Computed values

| Crystal | Space group | Case | observed | Functional | Remark | Result |
|---|---|---|---|---|---|---|
| AlCu₃In₂O₆ | C2/m, #12 | - | - | SevenNet-0 (machine-learned potential) | without LO-TO splitting | ω_max(Γ) 665 cm⁻¹ |
| Al₃O₆Y | C2/m, #12 | (001) plane strained biaxially by -3.6%, remaining dimensions unchanged | - | DFT-LDA | - | calculated E_g 5.1 eV |
| ZrNbN2 | P4/mmm | -3% uniaxial strain along [110] | - | GGA-PBE | - | calculated E_g 0.0 eV |
| Fe₂Ni₃Pt₃ | Cmmm, #65 | uniaxial [010] strain of -1.5% | - | GGA-PBE | - | magnetic moment 1.2 μB per atom |
| wurtzite silver bromide | - | - | AgBr (Fm-3m): band gap 2.8 eV (probably from optical gap) | HSEsol | - | calculated E_g 2.2 eV |
| Hf3Si3N8 | R3 | - | - | RPBE | - | calculated E_g 2.9 eV |
| Cd₄Pt₃ | C2/m, #12 | biaxially strained by -1.5% in the (001) plane | - | GGA-PBE | - | density of states at the Fermi level 0.412 states/eV per atom; strain energy 2.270 meV per atom; average of the two in-plane principal stresses (tension taken as positive) -1.162 GPa |
| PdTeSe | P3m1 | +3% biaxial strain in the (0001) plane | - | GGA-PBE | - | calculated E_g 0.0 eV |
| hcp lanthanum | P6₃/mmc, #194 | (0001) plane strained biaxially by +1.6%, remaining dimensions unchanged | - | GGA-PBEsol | - | mean nearest-neighbour (NN) spacing 3.664 Å; minimum first-shell coordination distance d_min of La 3.664 Å; distance from La to its farthest first-shell neighbor 3.725 Å |
| ordered Ba₀.₅Ca₀.₅NbO₃ | P4/mmm, #123 | biaxially strained by +1.5% in the (110) plane | - | PET-OMat-S (machine-learned potential) | - | volume 14 Å³/atom |
| W3MoS2Se6 | P3m1 | +2.4% uniaxial strain along [11-20] | - | PBE+D3(BJ) | - | average transverse strain -0.417 % |
| half-Heusler NbRuSb | F4̄3m, #216 | - | - | GGA-PBE | - | Poisson's ratio (Hill) 0.327; speed of sound (longitudinal, polycrystalline) 5.385 km s⁻¹; isotropic aggregate V_S 2.730 km s⁻¹; Debye temperature from elastic constants 337.5 K |
| N₂TaZr | P6̄m2, #187 | - | - | SCAN | doubtful: it includes the strain energy of another functional's geometry | ΔH_f -1.6 eV per atom |
| AlCaCuSb₂ | P3m1, #156 | (0001) plane strained biaxially by +1.5%, remaining dimensions unchanged | - | AM05 | - | calculated E_g 0.0 eV |
| O₈SiSn₂Ti | I4̄m2, #119 | - | - | mBJ | - | electron effective mass 0.60 m₀ |
| CuScTe₂ | P3m1, #156 | uniaxial [112̄0] strain of +2%, laterally clamped | - | GW (G0W0 from PBE) | - | calculated E_g 1.0 eV |
| CMoN₂Nb₂ | P6̄m2, #187 | - | - | GGA-PBEsol | - | electronic DOS in a window of about ±0.2 eV centered on the Fermi energy 0.308 states/eV per atom |
| TlSe | I4/mcm | on the lattice of TlTe | - | GGA-PBE | doubtful | electronic DOS in a window of about ±0.4 eV centered on the Fermi energy 0.375 states/eV per atom |
| silver antimonate (AgSbO₃) | C2/c, #15 | - | AgSbO3 (Fd-3m): volume 13.44 Å³/atom (298 K, diffraction) | GGA-PBE | - | volume 18 Å³/atom |
| rock-salt lanthanum monoselenide | - | - | - | r²SCAN | - | electronic DOS in a window of about ±0.2 eV centered on the Fermi energy 0.590 states/eV per atom; average v_F 7.052 10⁵ m/s; G_Hill 34.08 GPa; VRH Young's modulus 88.56 GPa; elastic constant C11 179.9 GPa; elastic constant C12 20.48 GPa |
| cubic perovskite sodium tantalate | - | biaxially strained by +2% in the (001) plane | unstrained NaTaO3 (Pm-3m): volume 12.15 Å³/atom (diffraction) | SevenNet-0 (machine-learned potential) | - | volume 13 Å³/atom |
| gamma-tellurium dioxide | - | biaxially strained by +1.5% in the (001) plane | - | GGA-PBE | - | strain energy 0.452 meV per atom; average of the two in-plane principal stresses (tension taken as positive) 0.519 GPa |
| spinel zinc gallate | Fd3̄m, #227 | uniaxial [111] strain of +3%, laterally clamped | - | GFN1-xTB (tight binding) | - | strain energy 4.785 meV per atom; uniaxial tensile stress (negative in compression) 4.189 GPa |
| beta-quartz germania | - | - | GeO2 (amorphous): density 3.62 g/cm³ | GGA-PBE | - | ρ 3.390 g/cc; mean nearest-neighbour (NN) spacing 1.766 Å; lattice constant a 5.449 Å; lattice constant c 5.979 Å; shortest Ge nearest-neighbor distance 1.766 Å |
| Cd2AsCl | P3m1 | - | - | GGA-PBEsol | - | lowest q = 0 optical phonon frequency ν_opt (minus sign if imaginary) 30.42 cm⁻¹ |
| ordered MoSe₀.₂₅Te₁.₇₅ | P3m1, #156 | biaxially strained by +1% in the (0001) plane | - | GGA-PBE | - | calculated lowest direct band-gap energy E_dir 0.559 eV |
| Heusler MnNi₂Sn | - | biaxially strained by -1.5% in the (111) plane | - | GGA-PBE | - | electronic DOS in a window of about ±0.2 eV centered on the Fermi energy 0.620 states/eV per atom; average v_F 4.620 10⁵ m/s; spin polarization ratio near the Fermi energy -28.68 %; largest on-site spin moment 3.811 μ_B |
| CuPd₂Sn | P6̄m2, #187 | - | - | GGA-PBEsol | - | volume 18 Å³/atom |
| InGaAl2N4 | Pm | -1.2% biaxial strain in the (010) plane | - | GGA-PBEsol | - | orientationally averaged effective hole mass (harmonic average) 0.609 m₀; strain energy 3.930 meV per atom; average of the two in-plane principal stresses (tension taken as positive) -4.296 GPa |
| tin disulfide (SnS₂) | Fd3̄m, #227 | - | SnS2 (P-3m1): formation enthalpy -40 kcal/mol, or -0.578 eV/atom (298 K) | LAK | doubtful: it includes the strain energy of another functional's geometry | ΔH_f -0.5 eV per atom |
| O₈RuTiW₂ | P2/m, #10 | - | - | DFT-LDA | doubtful: it includes the strain energy of another functional's geometry | ΔH_f -2.3 eV per atom |
| Pt₂S₆Sn | P3̄1m, #162 | biaxially strained by +2% in the (0001) plane | - | PBE+D3(BJ) | doubtful | static dielectric constant ε_0 16 |